Calculated properties

RbN3 [P4/mmm] by DFT-LDA (remark: without LO-TO splitting) => top zone-centre optical mode 2175 1/cm [measured: RbN3 (I4/mcm): highest zone-centre phonon 2008 cm⁻¹ (infrared)]